First-principles data

According to r2SCAN, Nb6MnIn (space group Pm-3, #200) (remark: metallic, and in good metals electrons carry most of the heat) has a bulk over shear modulus of 1.86, a longitudinal sound speed of 5.68 km/s, a transverse sound speed of 3.18 km/s, a mean sound speed of 3.54 km/s, a Debye temperature of 402 K and a minimum lattice thermal conductivity of 0.98 W/(m K). According to r²SCAN+rVV10, C12H22Co5O14 (space group P-1, #2) has a bulk over shear modulus of 2.24, a longitudinal sound speed of 4.37 km/s, a transverse sound speed of 2.31 km/s, a mean sound speed of 2.59 km/s, a Debye temperature of 373 K and a minimum lattice thermal conductivity of 1.2 W/(m K). At the r2SCAN level, GaCrS3 (space group C2/c, #15) shows a bulk over shear modulus of 1.81, a longitudinal sound speed of 6.18 km/s, a transverse sound speed of 3.49 km/s, a mean sound speed of 3.88 km/s, a Debye temperature of 434 K and a minimum lattice thermal conductivity of 1.0 W/(m K). According to r2SCAN, Ti6PtZn (space group Pm-3, #200) (remark: metallic, and in good metals electrons carry most of the heat) has a bulk over shear modulus of 2.36, a longitudinal sound speed of 5.51 km/s, a transverse sound speed of 2.87 km/s, a mean sound speed of 3.21 km/s, a Debye temperature of 379 K and a minimum lattice thermal conductivity of 0.99 W/(m K). According to r2SCAN, Y2Co2SiC (space group Immm, #71) (remark: metallic, and in good metals electrons carry most of the heat) has a bulk over shear modulus of 2.43, a longitudinal sound speed of 5.86 km/s, a transverse sound speed of 3.02 km/s, a mean sound speed of 3.38 km/s, a Debye temperature of 396 K and a minimum lattice thermal conductivity of 1.0 W/(m K). At the r2SCAN level, Y5ZrN6 (space group C2/m) (remark: metallic, and in good metals electrons carry most of the heat) shows a bulk over shear modulus of 1.34, a longitudinal sound speed of 7.78 km/s, a transverse sound speed of 4.76 km/s, a mean sound speed of 5.25 km/s, a Debye temperature of 648 K and a minimum lattice thermal conductivity of 1.6 W/(m K). According to r2SCAN, Sc4CNSe2 (space group P2/m, #10) (remark: metallic, and in good metals electrons carry most of the heat) has a bulk over shear modulus of 1.42, a longitudinal sound speed of 7.23 km/s, a transverse sound speed of 4.36 km/s, a mean sound speed of 4.82 km/s, a Debye temperature of 571 K and a minimum lattice thermal conductivity of 1.4 W/(m K). According to r2SCAN, ZrTi3C2Se2 (space group P3m1, #156) (remark: metallic, and in good metals electrons carry most of the heat) has a bulk over shear modulus of 1.37, a longitudinal sound speed of 7.35 km/s, a transverse sound speed of 4.47 km/s, a mean sound speed of 4.94 km/s, a Debye temperature of 607 K and a minimum lattice thermal conductivity of 1.5 W/(m K). According to r²SCAN+U, CoRhTeO6 (space group P-31c, #163) has a bulk over shear modulus of 2.13, a longitudinal sound speed of 6.13 km/s, a transverse sound speed of 3.29 km/s, a mean sound speed of 3.67 km/s, a Debye temperature of 491 K and a minimum lattice thermal conductivity of 1.4 W/(m K). At the r2SCAN level, La4Ag3Zn (space group P4/mmm, #123) (remark: metallic, and in good metals electrons carry most of the heat) shows a bulk over shear modulus of 2.65, a longitudinal sound speed of 3.35 km/s, a transverse sound speed of 1.68 km/s, a mean sound speed of 1.88 km/s, a Debye temperature of 186 K and a minimum lattice thermal conductivity of 0.41 W/(m K). According to r²SCAN+U, perovskite KCoF3 (space group Pm-3m, #221) has a bulk over shear modulus of 2.08, a longitudinal sound speed of 5.93 km/s, a transverse sound speed of 3.21 km/s, a mean sound speed of 3.58 km/s, a Debye temperature of 449 K and a minimum lattice thermal conductivity of 1.2 W/(m K). In experiments on it, the longitudinal speed of sound is 5.786 km/s (cubic perovskite, 298 K, isotropic Hill average of measured single-crystal elastic constants, ultrasonic pulse), the transverse speed of sound is 3.105 km/s (perovskite, 298 K, Hill average of measured single-crystal constants, ultrasonic pulse) and the Debye temperature is 435 K (295 K, from elastic constants, VRH average of room-temperature elastic constants of Rousseau et al.). According to r²SCAN+rVV10, La2AsS (space group P4/mmm, #123) (remark: metallic, and in good metals electrons carry most of the heat) has a bulk over shear modulus of 1.73, a longitudinal sound speed of 4.90 km/s, a transverse sound speed of 2.80 km/s, a mean sound speed of 3.11 km/s, a Debye temperature of 307 K and a minimum lattice thermal conductivity of 0.64 W/(m K). According to r2SCAN, double perovskite Ca3ReO6 has a bulk over shear modulus of 2.08, a longitudinal sound speed of 6.36 km/s, a transverse sound speed of 3.44 km/s, a mean sound speed of 3.84 km/s, a Debye temperature of 489 K and a minimum lattice thermal conductivity of 1.3 W/(m K). At the r²SCAN+U level, CoF2 (space group P4_2/mnm, #136) shows a bulk over shear modulus of 3.71, a longitudinal sound speed of 5.86 km/s, a transverse sound speed of 2.61 km/s, a mean sound speed of 2.94 km/s, a Debye temperature of 386 K and a minimum lattice thermal conductivity of 1.2 W/(m K). Experimentally, CoF2 (P42/mnm) has a longitudinal speed of sound of 5.916 km/s (rutile, 298 K, isotropic Hill average from single-crystal elastic constants, ultrasonic pulse), a transverse speed of sound of 2.92 km/s (rutile, polycrystal) and a Debye temperature of 428 K (from elastic constants). At the r²SCAN+rVV10 level, C13H21NO3 (space group P21) shows a bulk over shear modulus of 1.76, a longitudinal sound speed of 3.81 km/s, a transverse sound speed of 2.17 km/s, a mean sound speed of 2.41 km/s, a Debye temperature of 356 K and a minimum lattice thermal conductivity of 1.1 W/(m K). According to r2SCAN, Ba4Ga3Si20 (space group Pm-3n, #223) (remark: metallic, and in good metals electrons carry most of the heat) has a bulk over shear modulus of 1.42, a longitudinal sound speed of 6.32 km/s, a transverse sound speed of 3.81 km/s, a mean sound speed of 4.21 km/s, a Debye temperature of 454 K and a minimum lattice thermal conductivity of 1.0 W/(m K). According to r2SCAN, Cs4Mg3H10 (space group Cmce, #64) has a bulk over shear modulus of 1.41, a longitudinal sound speed of 3.52 km/s, a transverse sound speed of 2.12 km/s, a mean sound speed of 2.35 km/s, a Debye temperature of 264 K and a minimum lattice thermal conductivity of 0.62 W/(m K). At the r²SCAN+U level, MnCr2NbO8 (space group Cmmm, #65) shows a bulk over shear modulus of 2.05, a longitudinal sound speed of 8.44 km/s, a transverse sound speed of 4.59 km/s, a mean sound speed of 5.12 km/s, a Debye temperature of 704 K and a minimum lattice thermal conductivity of 2.1 W/(m K). According to r2SCAN, Mg4HfPd5 (space group P4/mmm, #123) (remark: metallic, and in good metals electrons carry most of the heat) has a bulk over shear modulus of 3.39, a longitudinal sound speed of 3.87 km/s, a transverse sound speed of 1.78 km/s, a mean sound speed of 2.01 km/s, a Debye temperature of 236 K and a minimum lattice thermal conductivity of 0.64 W/(m K). According to r²SCAN+rVV10, La6InSb2Te3 (space group C2/m, #12) (remark: metallic, and in good metals electrons carry most of the heat) has a bulk over shear modulus of 1.93, a longitudinal sound speed of 3.85 km/s, a transverse sound speed of 2.13 km/s, a mean sound speed of 2.38 km/s, a Debye temperature of 217 K and a minimum lattice thermal conductivity of 0.43 W/(m K). At the r²SCAN+rVV10 level, TeO2 (space group P-1, #2) shows a bulk over shear modulus of 1.99, a longitudinal sound speed of 3.23 km/s, a transverse sound speed of 1.77 km/s, a mean sound speed of 1.97 km/s, a Debye temperature of 238 K and a minimum lattice thermal conductivity of 0.62 W/(m K). Measurements on TeO2 (P41212) find a transverse speed of sound of 0.617 km/s (slow shear mode). Measurements on TeO2 (P43212) find a mean speed of sound of 1.907 km/s (single crystal, 303 K) and a Debye temperature of 231.9 K (single crystal, 303 K, from elastic constants, resonant ultrasound elastic constants). Measurements on TeO2 (tetragonal, P41212) find a longitudinal speed of sound of 3.512 km/s (298 K, Hill average from single-crystal constants, ultrasonic pulse). According to r2SCAN, Mg6RhSn2 (space group P-62m, #189) (remark: metallic, and in good metals electrons carry most of the heat) has a bulk over shear modulus of 2.23, a longitudinal sound speed of 4.50 km/s, a transverse sound speed of 2.39 km/s, a mean sound speed of 2.67 km/s, a Debye temperature of 288 K and a minimum lattice thermal conductivity of 0.68 W/(m K). According to r2SCAN, ordered Mg1.5Zn3.5Pd (space group R-3m, #166) (remark: metallic, and in good metals electrons carry most of the heat) has a bulk over shear modulus of 2.02, a longitudinal sound speed of 4.73 km/s, a transverse sound speed of 2.59 km/s, a mean sound speed of 2.88 km/s, a Debye temperature of 340 K and a minimum lattice thermal conductivity of 0.87 W/(m K). At the r²SCAN+rVV10 level, ordered Sn0.5Ge0.5Se (space group Pmc2_1, #26) shows a bulk over shear modulus of 1.46, a longitudinal sound speed of 3.17 km/s, a transverse sound speed of 1.90 km/s, a mean sound speed of 2.10 km/s, a Debye temperature of 213 K and a minimum lattice thermal conductivity of 0.45 W/(m K).